Simulation summary

compound & space group & system & experimental value & method & remark & volume [Å³/atom] \\
\hline
hexagonal Ag1 Au1 Ba2 Bi2 & P$\bar{6}$m2 & - & - & DFT-LDA & - & 30.7 \\
alpha-MoSi2 & I4/mmm & - & volume 13.42 Å³/atom (diffraction) & DFT (PBEsol) & - & 13.3 \\
triclinic Ge1 Hf1 O8 Zr2 & P1 & -1.5% uniaxial strain along [100] & - & PET-MAD-S 1.6 (machine-learned potential) & - & 11.2 \\
orthorhombic B2 F8 Li1 Na1 & Amm2 & - & - & DFT (PBEsol) & - & 11.3 \\
orthorhombic Ba3 O9 Ti2 Zr1 & Cmmm & -1.6% uniaxial strain along [100] & - & DFT (PBE) & - & 13.7 \\
tetragonal ordered Sn$_{0.5}$Ge$_{0.25}$Si$_{0.25}$ & P$\bar{4}$m2 & at 4.5 GPa & - & DFT-LDA & - & 24.9 \\
rhombohedral Be3 Cd2 Se7 Zn2 & R3m & - & - & MACE-MPA-0+D3(BJ) (machine-learned potential) & - & 21.7 \\
Al4InN5 & R-3m & - & - & PET-OMat-S (machine-learned potential) & - & 9.3 \\
tetragonal Ca2 Ni3 O8 Zr2 & I4/mmm & - & - & MACE-MPA-0 (machine-learned potential) & - & 12.7 \\
trigonal Ga1 Ge1 H1 Sr1 & P3m1 & - & - & r2SCAN meta-GGA & - & 19.3 \\
tetragonal Hf1 O6 Sn1 Sr2 & P4/mmm & - & - & CHGNet 0.3.0 (machine-learned potential) & - & 14.1 \\
Re3Ga & Cmcm & at 6 GPa & - & r2SCAN meta-GGA & - & 14.5 \\
SnWO5 & I4mm & - & - & DFT (PBE) & - & 19.1 \\
AlB2-type LuB$_{2}$ & P6/mmm & -0.5% biaxial strain in the (0001) plane & unstrained LuB2 (P6/mmm): volume 11.26 Å³/atom (diffraction) & PET-MAD-S 1.6 (machine-learned potential) & - & 10.9 \\
tetragonal Co1 Ga5 In5 La2 & I$\bar{4}$m2 & - & - & PET-OMat-S (machine-learned potential) & - & 23.9 \\
low quartz (SiO$_{2}$) & - & - & volume 12.58 Å³/atom (diffraction) & PET-OMat-S (machine-learned potential) & - & 13.3 \\
trigonal Be2 Mg1 N2 & P$\bar{3}$m1 & - & volume 7.70 Å³/atom (diffraction) & DFT-LDA & - & 7.4 \\
monoclinic O8 Ti3 W1 & C2/m & - & - & DFT-LDA & doubtful & 10.3 \\
CuGeO2 & P4/nmm & - & - & rev-vdW-DF2 & - & 13.4 \\
rhombohedral Ag1 O3 Ta1 & R$\bar{3}$c & - & Ag1 O3 Ta1 (R3c): volume 12.10 Å³/atom (diffraction) & PET-MAD-S 1.6 (machine-learned potential) & - & 12.0 \\
tetragonal Al1 La2 O6 Ru1 & I4/m & -1% biaxial strain in the (001) plane & - & SevenNet-0 (machine-learned potential) & - & 11.9 \\
rock-salt NbC & - & - & volume 11.16 Å³/atom (diffraction) & RPBE & - & 11.4 \\
trigonal Pd1 Pt2 & P$\bar{3}$m1 & - & - & r2SCAN meta-GGA & - & 15.2 \\
orthorhombic LaVO$_{3}$ & - & - & volume 12.11 Å³/atom (diffraction) & DFT (PBEsol) & - & 11.7 \\
MoGeSi & P4/mmm & - & - & DFT (PBE) & - & 14.5 \\
tetragonal Co1 Mn1 Na2 O4 & I$\bar{4}$m2 & - & - & PET-OMat-S (machine-learned potential) & - & 10.9 \\
rhombohedral Bi1 O6 Sc1 Y2 & R3 & - & - & SevenNet-0 (machine-learned potential) & - & 14.7 \\
rhombohedral Al1 C1 Ta1 Ti1 & R3m & - & - & DFT (PBE) & - & 14.3 \\
cubic Lu3 S4 Sc1 & Pm$\bar{3}$m & - & - & DFT (PBE) & - & 19.1 \\
monoclinic Cu1 In2 Ni1 & P2/m & - & - & DFT (PBEsol) & - & 17.3 \\
alpha-Sr2VO4 & I4/mmm & - & volume 13.22 Å³/atom (diffraction) & PET-OMat-S (machine-learned potential) & - & 13.9 \\
tetragonal ordered HgTe$_{0.5}$S$_{0.5}$ & P$\bar{4}$m2 & - & - & DFT (PBE) & - & 31.9 \\